- Hf3ZrO (space group C2/m): isotropic Eliashberg theory in r²SCAN isotropic Eliashberg Tc (r2SCAN) 0.0 K
- Cu₂ZnSiSeS₃ (space group Cm): r²SCAN+rVV10 mean atomic volume 18.4 Å³ per atom
- ordered ZnTe₀.₅Se₀.₅ (11-20) surface (space group R3m): r²SCAN+rVV10 surface energy σ 0.43 J m⁻²
- BaTi₆O₁₃ (space group C2/m): r²SCANh mean atomic volume 13.0 Å³ per atom; vs measured: BaTi6O13 (P-1): volume 11.44 Å³/atom (diffraction)
- ordered In₀.₇₅Ga₀.₂₅As (221) surface (space group P-43m): r²SCAN+rVV10 surface energy σ 0.60 J m⁻²
- LaNbSi₃ (space group P6₃/mmc), wavelength: 633, thickness: 10: PBEsol CIELAB yellow-blue coordinate b* -3, chroma C* 3, planar-surface αs 48 %, daylight transmittance at a film thickness of 10 nm 19 %, photon-energy span of the hyperbolic band 0.00 eV, polarised reflectance contrast ΔR at 633 nm 1 points
- Ca₃Sn₂N₂ (space group I4/mmm): HSE06 magnetic moment 0.00 μ_B/atom
- Ba₅SbTe₂I₂ (space group C2/m), start: r²SCAN: G0W0 from r²SCAN quasiparticle residue ZF at the Fermi surface in G₀W₀ starting from r2SCAN 0.658, band narrowing at EF from r2SCAN to G0W0 -4 %, G0W0 occupied bandwidth (r2SCAN starting point) 0.54 eV